When PtZnNa₂O₄ (P2/c) is calculated with HSE06, the volume is 11 Å3/atom. When CuYSi (P6₃/mmc) is calculated with r2SCAN, the volume is 19 Å3/atom. Measurements on it find a volume of 18.49 Å³/atom (diffraction). When SnGaCo (F4̄3m) is calculated with r2SCAN, the volume is 17 Å3/atom. We ran r2SCAN on ZnCu₂Y₂ (Immm) and found that its volume is 20 Å3/atom. When Ba3Ga4O9 (P-1) is calculated with r2SCAN, the volume is 17 Å3/atom. We ran r2SCAN+rVV10 on In₄Ba (I4/mmm) and found that its volume is 30 Å3/atom. We ran r2SCAN on Pt₆MnW (P4/mmm) and found that its volume is 15 Å3/atom. We ran HSE06 on SnMg₃Cs₂P₄ (P3̄m1) and found that its volume is 28 Å3/atom. We ran r2SCAN on Rh₂Ti₂La (I4/mmm) and found that its volume is 20 Å3/atom. When Pd₄La₃ (R3̄) is calculated with r2SCAN, the volume is 23 Å3/atom. When Ir₃Co₂ (R3̄m) is calculated with r2SCAN, the volume is 13 Å3/atom. When Al₃AgAs₂Te₂ (P4̄m2) is calculated with r2SCAN, the volume is 27 Å3/atom. We ran r2SCAN on AlMn₅ (P3̄m1) and found that its volume is 14 Å3/atom. We ran r2SCAN on AuNa₃Ge₄ (Pmmn) and found that its volume is 24 Å3/atom. We ran r2SCAN on CuAg₂₄P₂₃S₂₄ (Cm) and found that its volume is 21 Å3/atom. When TiFeBiSrO₆ (R3) is calculated with r2SCAN+U, the volume is 12 Å3/atom. When Co₂PrAs₂ (I4/mmm) is calculated with r2SCAN, the volume is 17 Å3/atom. When Sr₂BaO₃ (P3̄m1) is calculated with PBE0, the volume is 18 Å3/atom. We ran r2SCAN on Al₂ZrMg (P4/mmm) and found that its volume is 18 Å3/atom. We ran r2SCAN on Zn₃RuSc₂ (R3̄m) and found that its volume is 16 Å3/atom. When HgMg₂Te₃ (Cc) is calculated with HSE06, the volume is 34 Å3/atom. We ran r2SCAN on Ga₃Rh₂Sr (Cmcm) and found that its volume is 19 Å3/atom. When SnCs₂P₂ (Ibam) is calculated with r2SCAN, the volume is 38 Å3/atom. When TaSn₃Cu₈S₁₂ (P1) is calculated with B3LYP, the volume is 21 Å3/atom. When KHo(CO3)2 (C2/c) is calculated with r2SCAN, the volume is 13 Å3/atom. We ran r2SCANh on Sn₁₆O₃₁S (Fmm2) and found that its volume is 12 Å3/atom. We ran r2SCAN on Nb3Te4 (P63/m) and found that its volume is 26 Å3/atom. In the lab, Nb3Te4 (P63/m) shows a volume of 25.69 Å³/atom (diffraction). We ran r2SCAN on YRhGe2 (Immm) and found that its volume is 19 Å3/atom. We ran r2SCAN on Ti2RuAl (P4/mmm) and found that its volume is 15 Å3/atom. When cubic MnSrO₃ is calculated with r2SCAN, the volume is 11 Å3/atom. In the lab, MnSrO3 (P63/mmc) shows a volume of 11.64 Å³/atom (diffraction). When AlZn₃Rh₄ (P4/mmm) is calculated with r2SCAN, the volume is 13 Å3/atom. When chalcopyrite-ordered GaSb₀.₅As₀.₅ is calculated with r2SCAN, the volume is 26 Å3/atom.